Calculated properties

DFT-r2SCAN run on TiMoSi in F-43m finished: energy of formation = 0.3 eV per atom
DFT-PBE run on ordered Zr0.5Ti0.5O2 in I-4m2, -1.5% [001] uniaxial strain finished: mean transverse strain = 0.477 %
DFT-r2SCAN run on Ta2O5 in Cmmm finished: theoretical smallest direct gap = 3.246 eV [measured: Ta2O5 (Amm2): band gap 4.0 eV (powder, diffuse reflectance)]
DFT-PBE run on SrZrPt2Ga2 in Imm2, under an applied pressure of 0.5 GPa finished: volume = 21 Å³ per atom
HSE06@PBE run on GaAl5Sb6 in Pm, under +3.38% shear between [010] and [100] finished: theoretical band gap = 1.3 eV
DFT-PBEsol run on TiSSe, sheet, +2.4% uniaxial strain in its plane, at right angles to a shortest lattice vector, other dimensions held finished: density of states within about 0.2 eV of the Fermi level = 0.252 states/eV per atom, energy relative to the unstrained cell = 3.973 meV/atom, uniaxial stress, positive in tension = 1.705 N/m
DFT-PBEsol run on 14H-SiC in P3m1, +0.8% uniaxial strain along [11-20] finished: energy relative to the unstrained cell = 0.925 meV/atom, uniaxial stress, positive in tension = 3.626 GPa
CHGNet 0.3.0 (machine-learned potential) run on Be4TiV in F-43m, biaxially strained by +2.4% in the (110) plane finished: volume = 11 Å³ per atom